Simulation summary

crystal  symmetry  system  measured  method  result
PrMn4Al8  I4/mmm  -  a = 8.962, c = 5.143 Å (CeMn4Al8 type)  PBE  lattice constant a 8.938 Å; lattice constant c 5.067 Å
EuZnS2  Pnma  -  -  PBE+U  lattice constant a 7.054 Å; lattice constant b 3.913 Å; lattice constant c 13.24 Å
FeNiB2  P2_1/m  +0.75% uniaxial strain along [100]  -  PBEsol  lattice constant a 3.951 Å; lattice constant b 3.013 Å; lattice constant c 5.174 Å; density 7.346 g/cm³; mean distance to the nearest neighbour 1.944 Å; shortest distance from Fe to its first shell of neighbours 2.070 Å
ordered MoSe0.5Te1.5  P3m1  -1.5% biaxial strain in the (0001) plane  -  PBE+D3(BJ)  lattice constant a 3.388 Å; lattice constant c 13.53 Å; density 8.066 g/cm³; mean distance to the nearest neighbour 2.648 Å; shortest distance from Se to its first shell of neighbours 2.541 Å; longest distance from Se to its first shell of neighbours 2.541 Å
ZrW4Ti3Si8  Pm  -1.5% uniaxial strain along [100]  -  PBE  lattice constant a 6.022 Å; lattice constant b 4.033 Å; lattice constant c 9.791 Å; density 8.344 g/cm³; mean distance to the nearest neighbour 2.531 Å; shortest distance from Si to its first shell of neighbours 2.497 Å
Cs2Pb2Cl5Br  Cmmm  -  -  PBEsol  lattice constant a 11.24 Å; lattice constant b 11.55 Å; lattice constant c 5.588 Å; density 4.294 g/cm³; mean distance to the nearest neighbour 2.986 Å
ordered Cd0.5Zn0.5S  P-4m2  +1% biaxial strain in the (110) plane  -  PBE  lattice constant a 3.994 Å; lattice constant c 5.803 Å; density 4.341 g/cm³; mean distance to the nearest neighbour 2.428 Å; shortest distance from Zn to its first shell of neighbours 2.385 Å; longest distance from Zn to its first shell of neighbours 2.385 Å
Mo2V2S7Te  P3m1  -2% biaxial strain in the (0001) plane  -  PBE+D3(BJ)  lattice constant a 3.125 Å; lattice constant c 24.15 Å; density 5.249 g/cm³; mean distance to the nearest neighbour 2.387 Å; shortest distance from Mo to its first shell of neighbours 2.370 Å; longest distance from Mo to its first shell of neighbours 2.394 Å
TaMoSe4  Cm  +1% biaxial strain in the (100) plane  -  PBE+D3(BJ)  lattice constant a 12.51 Å; lattice constant b 3.392 Å; lattice constant c 5.888 Å; density 7.981 g/cm³; mean distance to the nearest neighbour 2.558 Å; shortest distance from Se to its first shell of neighbours 2.551 Å
Mg6SnZnSe8  C2/m  -3% biaxial strain in the (001) plane  -  PBE  lattice constant a 13.24 Å; lattice constant b 7.640 Å; lattice constant c 6.931 Å; density 4.804 g/cm³; mean distance to the nearest neighbour 2.714 Å; shortest distance from Se to its first shell of neighbours 2.673 Å
MgCdS2  R3m  -2% biaxial strain in the (0001) plane  -  PBEsol  lattice constant a 3.984 Å; lattice constant c 20.18 Å; density 3.607 g/cm³; mean distance to the nearest neighbour 2.452 Å; shortest distance from Mg to its first shell of neighbours 2.436 Å; longest distance from Mg to its first shell of neighbours 2.437 Å
GaAl2Sb3  Imm2  +1.5% uniaxial strain along [010]  -  PBEsol  lattice constant a 4.352 Å; lattice constant b 13.24 Å; lattice constant c 6.098 Å; density 4.619 g/cm³; mean distance to the nearest neighbour 2.662 Å; shortest distance from Al to its first shell of neighbours 2.669 Å
CuHg3S4  Pmm2  +2% biaxial strain in the (010) plane  -  PBEsol  lattice constant a 4.057 Å; lattice constant b 7.910 Å; lattice constant c 5.807 Å; density 7.071 g/cm³; mean distance to the nearest neighbour 2.408 Å; shortest distance from S to its first shell of neighbours 2.267 Å
W2MoGeSi5  Cm  -1% uniaxial strain along [010]  -  PBE  lattice constant a 12.16 Å; lattice constant b 4.546 Å; lattice constant c 4.588 Å; density 9.019 g/cm³; mean distance to the nearest neighbour 2.611 Å; shortest distance from Mo to its first shell of neighbours 2.614 Å
InGa2As3  Imm2  +4.5% uniaxial strain along [001]  -  PBE  lattice constant a 4.106 Å; lattice constant b 12.33 Å; lattice constant c 6.169 Å; density 5.095 g/cm³; mean distance to the nearest neighbour 2.532 Å; shortest distance from In to its first shell of neighbours 2.665 Å
Mn3Fe3Sn2  P-6m2  -  -  PBEsol  lattice constant a 5.392 Å; lattice constant c 4.189 Å; density 8.971 g/cm³; mean distance to the nearest neighbour 2.494 Å; shortest distance from Mn to its first shell of neighbours 2.430 Å; longest distance from Mn to its first shell of neighbours 2.962 Å
Hf2ZrNi3Si3  P2_1/m  -  -  PBE  lattice constant a 6.371 Å; lattice constant b 3.829 Å; lattice constant c 10.88 Å; β of the conventional cell 90.20 °
Ti2SiGeO8  Immm  +0.5% biaxial strain in the (001) plane  -  r2SCAN  lattice constant a 5.716 Å; lattice constant b 6.338 Å; lattice constant c 6.337 Å; density 4.694 g/cm³; mean distance to the nearest neighbour 1.849 Å; shortest distance from Ge to its first shell of neighbours 1.885 Å
ZrBeSi  P6_3/mmc  -  a = 3.71, c = 7.19 Å (filled NiAs type, X-ray diffraction), density 4.95 g/cm³ (filled NiAs type, X-ray diffraction)  PBEsol  lattice constant a 3.712 Å; lattice constant c 7.152 Å; density 4.993 g/cm³; mean distance to the nearest neighbour 2.359 Å; shortest distance from Zr to its first shell of neighbours 2.791 Å; longest distance from Zr to its first shell of neighbours 2.791 Å
wurtzite cadmium(II) sulfide  -  -  a = 4.136, c = 6.713 Å (hexagonal), density 4.826 g/cm³ (hexagonal, single crystal, 298 K)  PBE  lattice constant a 4.200 Å; lattice constant c 6.827 Å; density 4.602 g/cm³; mean distance to the nearest neighbour 2.566 Å; shortest distance from Cd to its first shell of neighbours 2.566 Å; longest distance from Cd to its first shell of neighbours 2.574 Å
NbMoN2  P-6m2  at 7.5 GPa  -  r2SCAN  lattice constant a 2.892 Å; lattice constant c 11.25 Å; density 8.838 g/cm³; mean distance to the nearest neighbour 2.177 Å; shortest distance from Mo to its first shell of neighbours 2.159 Å; longest distance from Mo to its first shell of neighbours 2.164 Å
Ni3Sn4  C2/m  +1.5% biaxial strain in the (001) plane  Ni3Sn4 (C2/m): a = 12.214, b = 4.06, c = 5.219 Å (diffraction, on the paper's own axes); unstrained Ni3Sn4 (C2/m): density 8.65 g/cm³ (298 K)  PBE  lattice constant a 12.49 Å; lattice constant b 4.163 Å; lattice constant c 5.209 Å; density 8.273 g/cm³; mean distance to the nearest neighbour 2.619 Å; shortest distance from Sn to its first shell of neighbours 2.578 Å
Al3PAsSb  P3m1  +2% uniaxial strain along [11-20]  -  PBE  lattice constant a 4.114 Å; lattice constant c 10.08 Å; density 3.425 g/cm³; mean distance to the nearest neighbour 2.473 Å; shortest distance from Sb to its first shell of neighbours 2.605 Å; longest distance from Sb to its first shell of neighbours 2.679 Å
SnWO5  Pm  +2.4% uniaxial strain along [100]  -  PBEsol  lattice constant a 3.885 Å; lattice constant b 3.776 Å; lattice constant c 6.690 Å; density 6.560 g/cm³; mean distance to the nearest neighbour 1.892 Å; shortest distance from Sn to its first shell of neighbours 1.944 Å
MnFeSe2  P-3m1  -  -  PBE  lattice constant a 3.808 Å; lattice constant c 5.295 Å; density 6.712 g/cm³; mean distance to the nearest neighbour 2.523 Å; shortest distance from Mn to its first shell of neighbours 2.647 Å; longest distance from Mn to its first shell of neighbours 2.659 Å
zirconium(IV) sulfide (ZrS2)  -  2D sheet  -  r2SCAN  lattice constant a 3.691 Å; mean distance to the nearest neighbour 2.570 Å; height between the outermost atoms 2.872 Å; shortest distance from Zr to its first shell of neighbours 2.570 Å; longest distance from Zr to its first shell of neighbours 2.570 Å
MgHfSi2O7  C2  -  -  PBE  lattice constant a 6.564 Å; lattice constant b 8.493 Å; lattice constant c 4.759 Å; density 4.780 g/cm³; mean distance to the nearest neighbour 1.717 Å; β of the conventional cell 103.7 °
corundum-type gallia  -  at 15 GPa  Ga2O3 (R-3c) at ambient pressure: a = 4.982, c = 13.433 Å (powder); Ga2O3 (alpha, R-3c) at ambient pressure: density 6.44 g/cm³  PBEsol  lattice constant a 4.920 Å; lattice constant c 13.12 Å; density 6.793 g/cm³; mean distance to the nearest neighbour 1.894 Å; mean distance from the Ga site to its 6 nearest neighbours 1.967 Å
MgGeO2  P4mm  at 1 GPa  -  r2SCAN+rVV10  lattice constant a 3.677 Å; lattice constant c 4.176 Å; density 3.792 g/cm³; mean distance to the nearest neighbour 1.977 Å; mean distance from the Mg site to its 4 nearest neighbours 1.955 Å
TaZr2N3  I4/mmm  -  -  r2SCAN  lattice constant a 3.199 Å; lattice constant c 13.56 Å; density 9.698 g/cm³; mean distance to the nearest neighbour 2.233 Å; shortest distance from Ta to its first shell of neighbours 2.244 Å; longest distance from Ta to its first shell of neighbours 2.262 Å
RuCo2Ni2Si10  I4mm  -  -  PBEsol  lattice constant a 3.784 Å; lattice constant c 27.44 Å; density 5.218 g/cm³; mean distance to the nearest neighbour 2.309 Å; shortest distance from Si to its first shell of neighbours 2.275 Å; longest distance from Si to its first shell of neighbours 2.705 Å
Gd2PbGe2  P4/mbm  -  -  PBE+U  lattice constant a 7.696 Å; lattice constant c 4.212 Å